Simulation summary

When cubic aluminum monophosphide is calculated with r2SCAN, the net magnetization is 0.00 Bohr magnetons per atom.
When Th3P4-type U$_{3}$As$_{4}$ [#220] is calculated with r²SCAN+rVV10, the maximum local magnetic moment is 2.00 μB, the μ$_{0M}$ is 0.45 T, the magnitude of the spin polarisation P at the Fermi energy is 100 % and the energy gain of the FM state over the most stable alternative spin configuration is 30 meV per magnetic atom. As measured, it has an ordered moment of 1.82 μB (for U, neutron diffraction) and a net moment of 0.793 μB/atom (at 4 K, from the magnetisation, on a single crystal).
When BaGeTeO$_{6}$ [#188] is calculated with r2SCAN, the mass density is 5.46 g/cm3, the energy above the convex hull of competing phases is -58 meV/atom and the cohesive energy is 4.77 eV/atom.
We ran r²SCAN+rVV10 on the HfAl$_{2}$Ge(111) surface [#119] and found that its E$_{vac}$ − E$_{F}$ is 4.22 eV.